At the PBE0@PBE level, CaBi2O4 (R3m) shows a theoretical smallest direct gap of 3.651 eV.
At the DFT-LDA level, CsNaCl2 (R-3m) shows a theoretical smallest direct gap of 4.515 eV.
At the mBJ level, Zn3InAlO6 (R3m) (at 6 GPa) shows a theoretical smallest direct gap of 0.927 eV.
According to GW (G₀W₀@PBE), BC2N (P2221) ([001] axis strained uniaxially by +1%) has a theoretical smallest direct gap of 3.668 eV.
At the GW (G₀W₀@PBE) level, BN (F-43m) (biaxially strained by -2.4% in the (001) plane, cell otherwise fixed) shows a theoretical smallest direct gap of 11.12 eV. In the lab, BN (hexagonal (h-BN), P63/mmc) shows a smallest direct gap of 6.4 eV (film, 300 K, photocurrent spectroscopy).
At the HSE06@PBE level, B3 MgSe shows a theoretical smallest direct gap of 3.550 eV. Experimentally, it has a band gap of 4.05 eV (zinc blende, 300 K).
At the HSE level, Y3ScSi6N8O6 (Cm) shows a theoretical smallest direct gap of 4.518 eV.
At the HSE level, Ba2ZrTiO6 (P4/mmm) shows a theoretical smallest direct gap of 3.377 eV.
At the GGA-PBE level, Nb2O5 (Pmm2) (+4.5% (001) biaxial strain) shows a theoretical smallest direct gap of 1.730 eV. As measured, unstrained Nb2O5 (orthorhombic, Pbam) has a band gap of 3.5 eV.
According to HSE06@PBE, Al2SeS (Pmn21) (+0.5% uniaxial strain along [001]) has a theoretical smallest direct gap of 2.461 eV.
According to DFT-LDA, InAlN2 (P3m1) (at p = 10 GPa) has a theoretical smallest direct gap of 1.181 eV. Experiment gives Al0.5In0.5N (alloy, wurtzite, P63mc) an optical gap of 2.56 eV (film, sputtered on sapphire, degenerate n-type 10^20-10^21 cm-3, Burstein-Moss shifted).
According to HSE06@PBE, In7Te10 (R32) (+2.4% (11-20) biaxial strain) has a theoretical smallest direct gap of 1.704 eV.
According to GW (G₀W₀@PBE), LaScO3 (P3m1) (at p = 12 GPa) (remark: doubtful: the step to a band edge, which was taken from another method's bands, may not hold here) has a theoretical smallest direct gap of 5.767 eV. Experiment gives LaScO3 (Pnma) at ambient pressure a band gap of 6.0 eV (onset of optical conductivity).
According to HSE06@PBE, CsAgPb2Br6 (P4/mmm) has a theoretical smallest direct gap of 2.330 eV.
According to GW (G₀W₀@PBE), WZ AlAs has a theoretical smallest direct gap of 2.561 eV. Experimentally, AlAs (F-43m) has a smallest direct gap of 3.01 eV (300 K).
According to DFT-LDA, P-AuBr ([100] axis strained uniaxially by -1%) has a theoretical smallest direct gap of 1.341 eV.
At the HSE level, W2MoSi6 (C222) (+2.4% (001) biaxial strain) shows a theoretical smallest direct gap of 0.737 eV.
According to r²SCAN, AlB3P4 (P-43m) has a theoretical smallest direct gap of 1.220 eV.
According to r²SCAN+D4, Al2Se3 (R-3c) (in the unit cell of Al2S3) has a theoretical smallest direct gap of 2.478 eV. As measured, unstrained Al2Se3 (defect wurtzite, P63mc) has a band gap of 3.1 eV (300 K).
According to HSE06@PBE, InGa4AlP6 (R3) (-1% (0001) biaxial strain) has a theoretical smallest direct gap of 2.247 eV.
At the HSE level, Cu2InGaO4 (P-3m1) (at p = 12 GPa) shows a theoretical smallest direct gap of 3.322 eV.
According to PBE0@PBE, KSrHfBiO6 (F-43m) has a theoretical smallest direct gap of 3.662 eV.
According to GGA-PBEsol, BaMgZrTiO6 (F-43m) has a theoretical smallest direct gap of 1.526 eV.
According to GGA-PBE, CsLaS2 (R-3m) has a theoretical smallest direct gap of 2.680 eV.
At the GGA-PBEsol level, BaSrTi2O6 (P4mm) shows a theoretical smallest direct gap of 1.873 eV. In experiments on BaSrTi2O6 (alloy, Pm-3m), the smallest direct gap is 3.96 eV (film, optical transmittance).
At the GGA-PBEsol level, LaSc2S4Br (P4/mmm) (shear strain of +4.5% between the [001] and [100] directions) shows a theoretical smallest direct gap of 0.682 eV.
According to TPSS, SnGe3Si2N8 (Pm) ([100] axis strained uniaxially by -1.5%) has a theoretical smallest direct gap of 2.271 eV.
At the HSE06@PBE level, SnHfO4 (Cmmm) shows a theoretical smallest direct gap of 3.909 eV.
At the PBEsol0 level, In5GaAs6 (P-4m2) (at p = 1 GPa) shows a theoretical smallest direct gap of 1.158 eV.
According to PBE+D3(BJ), Bi2IBr (Cm) has a theoretical smallest direct gap of 0.410 eV. As measured, BiBr0.5I0.5 (alloy, C2/m) has a band gap of 0.1 eV (77 K, laser ARPES on cleaved).
According to WC, Mg4GeSiO8 (P3m1) ([0001] axis strained uniaxially by +0.8%) has a theoretical smallest direct gap of 3.933 eV.
According to PBE0@PBE, GeSiS4 (I-4) has a theoretical smallest direct gap of 4.354 eV.